vdW-DF2 run on cubic palladium monoselenide (#225) finished: mean atomic volume = 21 Å³ per atom; vs measured: PdSe (P42/mbc): volume = 19.50 Å³/atom (153 K, diffraction)
r2SCAN+D3(BJ) run on trigonal Zr₂TiSn₂Se₁₀ (#156) finished: formation energy from the elements = -1.1 eV per atom
TPSSh run on Sn2SiGe3Se12 (P1) finished: calculated band-gap energy = 1.9 eV
r2SCAN run on monoclinic Hg₂Mg₂S₃Te (#8) finished: a = 13.87 angstrom, b = 4.250 angstrom, lattice constant c = 7.362 angstrom, mass per unit volume = 5.239 g/cm3, average nearest-neighbor distance ⟨d_NN⟩ = 2.514 angstrom, conventional unit cell angle β = 100.4 °
PBEsol run on Cu4IrNiAl6 (P4mm) finished: formation energy from the elements = -0.4 eV per atom
r2SCAN run on tetragonal Ca₂AsH (#129), fixed Ca₂SbH cell finished: bulk modulus = 28 GPa
MACE-MPA-0 (machine-learned potential) run on chalcopyrite CdGeAs2 (I-42d) finished: mean atomic volume = 26 Å³ per atom
r2SCAN run on cubic KScHfTiO₆ (#216) finished: mean atomic volume = 12 Å³ per atom